Simulation summary

Within GGA-PBEsol, Ba8As4OH2 (No. 139) (remark: doubtful) is found to have an average volume per atom of 29.7 Å³/atom. Within GGA-PBEsol, Cr4MnFeB4 (P4/m) (+1.5% uniaxial strain along [001]) is found to have an average volume per atom of 8.6 Å³/atom. TaHfCN (No. 160) was studied in r²SCAN, where its average volume per atom equals 11.4 Å³/atom. Within LAK, fcc ruthenium is found to have an average volume per atom of 14.1 Å³/atom. Experiment gives Ru (P63/mmc) a volume of 13.57 Å³/atom (diffraction). Within GGA-PBE, PtIn2 (Fm-3m) (-2% biaxial strain in the (001) plane) is found to have an average volume per atom of 22.2 Å³/atom. When unstrained PtIn2 (Fm-3m) is measured, the volume is 21.37 Å³/atom (diffraction). AuAg (R-3m) was studied in GGA-PBE, where its average volume per atom equals 17.8 Å³/atom. Within PET-OMAD-S (machine-learned potential), Ge3Si2 (R-3m) (-1.2% biaxial strain in the (0001) plane) is found to have an average volume per atom of 21.2 Å³/atom. Within GGA-PBE, CSi3 (No. 156) (+1.2% biaxial strain in the (0001) plane) is found to have an average volume per atom of 15.2 Å³/atom. Within PBE+D3(BJ), Na3AsS4 (P-421c) (-1.2% biaxial strain in the (100) plane) is found to have an average volume per atom of 20.5 Å³/atom. Within MACE-MPA-0+D3(BJ) (machine-learned potential), HfZrSr2O6 (No. 127) is found to have an average volume per atom of 13.9 Å³/atom. ZrCu2Hg (Fm-3m) was studied in WC, where its average volume per atom equals 15.8 Å³/atom. TiSn2S5Se (P3m1) (+1.5% uniaxial strain along [0001]) was studied in MACE-MPA-0+D3(BJ) (machine-learned potential), where its average volume per atom equals 22.0 Å³/atom. Within MACE-MPA-0 (machine-learned potential), FeMnBi2O6 (No. 146) (+2% biaxial strain in the (0001) plane) is found to have an average volume per atom of 13.0 Å³/atom. Within rev-vdW-DF2, SnGeSeTe (No. 31) is found to have an average volume per atom of 27.8 Å³/atom. Sc2InGaS6 (P-6m2) was studied in LDA, where its average volume per atom equals 21.1 Å³/atom. Within PET-OMat-S (machine-learned potential), Zn2MgTe3 (No. 156) (-1.6% biaxial strain in the (11-20) plane) is found to have an average volume per atom of 30.6 Å³/atom. Within PET-OMat-S (machine-learned potential), W7Mo (P-4m2) (+1.5% uniaxial strain along [110]) is found to have an average volume per atom of 16.5 Å³/atom. Heusler MnPd2Ge (Fm-3m) (-1.5% biaxial strain in the (001) plane) was studied in CHGNet 0.3.0 (machine-learned potential), where its average volume per atom equals 15.3 Å³/atom. Within GGA-PBE, TlBr (thallium bromide) (No. 216) is found to have an average volume per atom of 52.7 Å³/atom. Experiment gives TlBr (Pm-3m) a volume of 31.52 Å³/atom (diffraction). Within GGA-PBE, Cu3SbS4 (No. 160) (at 1.5 GPa) is found to have an average volume per atom of 19.6 Å³/atom. When Cu3SbS4 (I-42m) at ambient pressure is measured, the volume is 19.49 Å³/atom (diffraction). ordered Ta0.4Nb0.6C (No. 187) was studied in PET-MAD-S 1.6 (machine-learned potential), where its average volume per atom equals 11.7 Å³/atom. SnWO5 (Cm) (at 10 GPa) was studied in PET-OMat-S (machine-learned potential) (remark: doubtful: the cell isn't fully relaxed), where its average volume per atom equals 12.4 Å³/atom. SnGeSi (No. 44) was studied in GFN1-xTB (tight binding), where its average volume per atom equals 26.0 Å³/atom. Within GGA-PBEsol, WCo2 (I4/mmm) is found to have an average volume per atom of 11.9 Å³/atom.